{"compound": "Pt-Cu-Al compound Pt2CuAl", "space_group": "#123", "method": "PET-OMAD-S (machine-learned potential)", "volume [A^3/atom]": 13.6}
{"compound": "ordered Ti0.5Zr0.5N", "space_group": "#187", "method": "DFT (PBEsol)", "volume [A^3/atom]": 10.6}
{"compound": "VWSi2C4", "space_group": "#156", "system": "(1,1) superlattice", "method": "DFT (PBE)", "volume [A^3/atom]": 11.4}
{"compound": "Li2BiSbS4", "space_group": "#123", "system": "(1,1) superlattice", "method": "PBE+D3(BJ)", "volume [A^3/atom]": 20.2}
{"compound": "Y2Fe2CuNi6Pt", "space_group": "#187", "system": "(2,2) superlattice", "method": "MACE-MPA-0 (machine-learned potential)", "volume [A^3/atom]": 14.6}
{"compound": "AlSbO4", "space_group": "#186", "method": "optB88-vdW", "volume [A^3/atom]": 24.8}
{"compound": "dhcp Au", "method": "DFT (PBEsol)", "volume [A^3/atom]": 17.0, "experiment": "Au (Fm-3m): volume 16.96 Å³/atom (diffraction)"}
{"compound": "CsCl-type TaMo", "system": "(1,1) superlattice", "method": "DFT (PBEsol)", "volume [A^3/atom]": 16.3}
{"compound": "niobium molybdenum nitride NbMoN2", "space_group": "#164", "method": "PW91", "volume [A^3/atom]": 10.5}
{"compound": "La-Pb compound La3Pb", "space_group": "#221", "method": "PET-MAD-S 1.6 (machine-learned potential)", "volume [A^3/atom]": 33.5}
{"compound": "Li-Hf-Ta-V compound Li4Hf2TaV", "space_group": "#25", "system": "(2,2) superlattice", "method": "DFT (PBE)", "volume [A^3/atom]": 18.6}
{"compound": "La-Th-Zn compound LaThZn4", "space_group": "#51", "system": "(2,2) superlattice", "method": "DFT (r2SCAN)", "volume [A^3/atom]": 22.0}
{"compound": "Pd-Pt-Bi-Sn compound PdPtBiSn", "space_group": "#187", "system": "(2,2) superlattice", "method": "DFT (PBE)", "volume [A^3/atom]": 22.1}
{"compound": "In2Ga2P2SbAs", "space_group": "#156", "system": "(1,1) superlattice", "method": "PET-MAD-S 1.6 (machine-learned potential)", "volume [A^3/atom]": 25.7}
{"compound": "Cu-Ir compound CuIr", "space_group": "#129", "system": "(2,2) superlattice", "method": "PET-OMAD-S (machine-learned potential)", "volume [A^3/atom]": 12.9}
{"compound": "scandium indium gallium nitride ScInGaN3", "space_group": "#8", "method": "PET-OMat-S (machine-learned potential)", "volume [A^3/atom]": 14.0}
{"compound": "Ge", "method": "GFN1-xTB (tight binding)", "volume [A^3/atom]": 24.4, "experiment": "volume 22.63 Å³/atom (298 K, diffraction)"}
{"compound": "Ti-Ru-Rh-Co compound TiRuRhCo", "space_group": "#47", "method": "SevenNet-0 (machine-learned potential)", "volume [A^3/atom]": 13.5}
{"compound": "In2GaSb3", "space_group": "I-4m2", "method": "DFT (PBE)", "volume [A^3/atom]": 34.3}
{"compound": "Bi4O4TeS", "space_group": "P4/nmm", "system": "2 + 2 superlattice", "method": "DFT (PBE)", "volume [A^3/atom]": 19.6}
{"compound": "MnCdPI", "space_group": "#156", "method": "MACE-MPA-0 (machine-learned potential)", "volume [A^3/atom]": 24.4}
{"compound": "TaNbW2C2N2", "space_group": "Pmm2", "system": "3 + 3 superlattice", "method": "DFT (PBEsol)", "volume [A^3/atom]": 10.5}
{"compound": "hafnium zirconium titanium germanide HfZrTi2Ge4", "space_group": "#25", "system": "(1,1) superlattice", "method": "DFT (LDA)", "volume [A^3/atom]": 16.7}
{"compound": "MnP-type PdSi", "space_group": "#62", "method": "DFT (PBEsol)", "volume [A^3/atom]": 14.6, "experiment": "volume 14.51 Å³/atom (diffraction)"}